Simulation summary

r²SCAN run on gamma-TiAl (space group P4/mmm), -0.5% uniaxial strain along [001] finished: volume = 16.0 Å³ per atom
r2SCAN+D3(BJ) run on 2H-TaSe2 (space group P63/mmc), -2.4% uniaxial strain along [1-100] finished: volume = 22.0 Å³ per atom; vs lab value: unstrained TaSe2 (P63/mmc): volume = 21.58 Å³/atom (diffraction)
WC run on TaZnAl2 (space group P4/mmm) finished: volume = 15.1 Å³ per atom
PBEsol run on tetragonal Au4Li4Ge (space group I4/mmm, No. 139) finished: volume = 15.9 Å³ per atom
HSE06 run on tetragonal In3P2As (space group P-4m2, No. 115), P-4m2 ordered phase, 22% dissimilar pairs finished: volume = 26.6 Å³ per atom
PET-OMAD-S (machine-learned potential) run on orthorhombic LiGaSnSe4 (space group Aem2, No. 39) finished: volume = 25.4 Å³ per atom
PBEsol run on orthorhombic FeRh (space group Pmma, No. 51) (remark: not the ground state) finished: volume = 12.2 Å³ per atom; vs lab value: FeRh (Pm-3m): volume = 13.41 Å³/atom (diffraction)
PET-OMat-S (machine-learned potential) run on tetragonal HfZr3Pt4Pd8 (space group I4/mmm, No. 139) finished: volume = 16.3 Å³ per atom
PBEsol run on tetragonal SrMnZnP (space group P4/nmm, No. 129) finished: volume = 19.6 Å³ per atom
r2SCAN+D3(BJ) run on triclinic C4H8N10O8 (space group P-1, No. 2), -1.5% (001) biaxial strain finished: volume = 9.3 Å³ per atom; vs lab value: unstrained C4H8N10O8 (P-1): volume = 9.79 Å³/atom (296 K, diffraction)
r²SCAN run on cubic PdNbSe (space group P213, No. 198) finished: volume = 19.3 Å³ per atom
r²SCAN run on hexagonal LiICl2 (space group P63/mmc, No. 194), at 1 GPa finished: volume = 25.8 Å³ per atom
HISS run on orthorhombic Cd2FeHgTe4 (space group Pmm2, No. 25), +1.5% [010] uniaxial strain finished: volume = 33.7 Å³ per atom
rVV10 run on C18H14O2S2 (space group P-1), at 1 GPa finished: volume = 9.6 Å³ per atom; vs lab value: C18H14O2S2 (P-1) at ambient pressure: volume = 10.94 Å³/atom (293 K, diffraction)
LDA run on β-Li3PO4 (space group Pmn21, No. 31) finished: volume = 9.2 Å³ per atom; vs lab value: volume = 9.72 Å³/atom (diffraction)
non-SCC DFTB (tight binding) run on trigonal SiC (space group P3m1, No. 156) finished: volume = 10.5 Å³ per atom; vs lab value: SiC (R3m): volume = 10.33 Å³/atom (diffraction)